With PBE+D2, we obtain for Zn2As3I (C2/c) a calculated band gap of 0.95 eV. Calculations on LiAgCl2 (R-3m) ([0001] axis strained uniaxially by -1%) with HSE06@PBE yield a calculated band gap of 4.15 eV. Calculations on Bi4Se3Te3 (Pm) (+0.5% biaxial strain in the (001) plane) with HSE06 (remark: doubtful: the k-points may have missed a band edge, or a crossing of bands) yield a calculated band gap of 1.09 eV. Calculations on berlinite AlPO4 (P3121) (-2% biaxial strain in the (0001) plane) with HSE06@PBE yield a calculated band gap of 7.46 eV. Measurements on unstrained AlPO4 (phase not stated) find an optical gap of 8.1 eV. Calculations on Ga4C (P-43m) with SCAN yield a calculated band gap of 0.00 eV. Calculations on a nanosheet of VMo2S4Se2 with RPBE yield a calculated band gap of 0.00 eV. With HSE06+D3(BJ), we obtain for CuNaO (I4/mmm) a calculated band gap of 2.65 eV. Calculations on LuTaO4 (P-4m2) with HSE06@PBE yield a calculated band gap of 4.52 eV. With HSE06@PBE, we obtain for BeLiSb (P63/mmc) a calculated band gap of 1.51 eV. Calculations on rhombohedral lanthanum aluminate (+2.25% [11-20] uniaxial strain, lateral dimensions fixed) with PBE yield a calculated band gap of 3.83 eV. Measurements on unstrained LaAlO3 (R-3c) find a band gap of 5.6 eV (single crystal, optical measurement). Calculations on Al5GaN3P3 (Cm) (under biaxial strain of +1% in the (001) plane) with PBE0@PBE yield a calculated band gap of 1.77 eV. Calculations on Hf3GeO8 (P-4m2) with r²SCAN yield a calculated band gap of 1.70 eV.